Computed values

Ba2NpMoO6 [I4/m, tetragonal] / r2SCAN+U / formation energy per atom -3.1 eV atom⁻¹
PrMgTl [P-62m] / r2SCAN / formation energy per atom -0.5 eV atom⁻¹
V6CrSi [Pm-3, cubic] / r2SCAN / formation energy per atom -0.2 eV atom⁻¹
LaCO [C2/m, monoclinic] / r2SCANh / formation energy per atom -2.2 eV atom⁻¹ [measured: formation enthalpy -1339 kJ/mol for La2O2C2 (CO equilibrium pressure over La2O3 + C)]
anticotunnite Rb2S / rev-vdW-DF2 / formation energy per atom -1.1 eV atom⁻¹ [measured: Rb2S (Fm-3m): formation enthalpy -361 kJ/mol (298 K)]
SrYAgS3 [C2/m, monoclinic] / r2SCAN+rVV10 / formation energy per atom -1.9 eV atom⁻¹
Ba4CaZr5O15 [P4/mmm, tetragonal] / r2SCAN / formation energy per atom -3.6 eV atom⁻¹
LiFeP [P4/nmm] / r2SCAN+rVV10 / formation energy per atom -0.6 eV atom⁻¹
Ga4SnSb2Se [I-42m, tetragonal] / r2SCAN / formation energy per atom -0.2 eV atom⁻¹
Zn3Sn2O7 [Cmc21] / HSE06 / formation energy per atom -1.5 eV atom⁻¹
Pt6Si5 [P21/m, monoclinic] / r2SCAN / formation energy per atom -0.7 eV atom⁻¹
Hf2MoPd [P4/mmm] / r2SCAN / formation energy per atom -0.5 eV atom⁻¹
Kurrol's salt (NaPO3) [P21/c, monoclinic] / r2SCAN / formation energy per atom -2.4 eV atom⁻¹ [measured: NaPO3 (phase not stated): formation enthalpy -1207 kJ/mol, or -2.502 eV/atom (298.15 K)]
Tl3PO4 [P63, hexagonal] / r2SCAN+rVV10 / formation energy per atom -1.7 eV atom⁻¹
Sr2PtZn3 [Fmmm] / r2SCAN / formation energy per atom -0.5 eV atom⁻¹
CdIn2GeN4 [I-42m, tetragonal] / r2SCAN+rVV10 / formation energy per atom -0.1 eV atom⁻¹
1T-PtTe2 / vdW-DF3-opt2 / formation energy per atom -0.4 eV atom⁻¹ [measured: formation enthalpy -81 kJ/mol, or -0.28 eV/atom (powder, 298.15 K, calorimetry)]
CaCdO2 [P4/mmm, tetragonal] / r2SCANh / formation energy per atom -2.2 eV atom⁻¹
ScCrO4 [Cmm2] / r2SCAN+U / formation energy per atom -2.6 eV atom⁻¹
RaLu2O4 [Cmcm] / PBE0 / formation energy per atom -3.3 eV atom⁻¹
CaTi(BO3)2 [R-3] / HSEsol / formation energy per atom -3.0 eV atom⁻¹
ScVO3 [Pnma] / r2SCAN / formation energy per atom -3.2 eV atom⁻¹
MgCdSe2 [Pna21, orthorhombic] / r2SCAN / formation energy per atom -1.1 eV atom⁻¹
MAX-phase Ti2GaN / r2SCAN / formation energy per atom -1.3 eV atom⁻¹
Mg4NiIn [P4/mmm, tetragonal] / r2SCAN / formation energy per atom -0.1 eV atom⁻¹
BaZnBiF [P4/nmm] / r2SCAN+rVV10 / formation energy per atom -1.9 eV atom⁻¹
YAlTeO6 [P312, trigonal] / r2SCAN / formation energy per atom -2.6 eV atom⁻¹
V5Ge3 [I4/mcm, tetragonal] / r2SCAN / formation energy per atom -0.4 eV atom⁻¹ [measured: formation enthalpy -331.8 kJ/mol, or -0.4299 eV/atom (tetragonal, 298 K)]
CaAl2Si2 [P-3m1, trigonal] / r2SCAN / formation energy per atom -0.4 eV atom⁻¹
SrSn3Te4 [P4/mmm, tetragonal] / r2SCAN+rVV10 / formation energy per atom -0.7 eV atom⁻¹
Ti4GaC3 MAX phase / r2SCAN / formation energy per atom -0.9 eV atom⁻¹
ScHfGe4 [Amm2, orthorhombic] / r2SCAN / formation energy per atom -0.6 eV atom⁻¹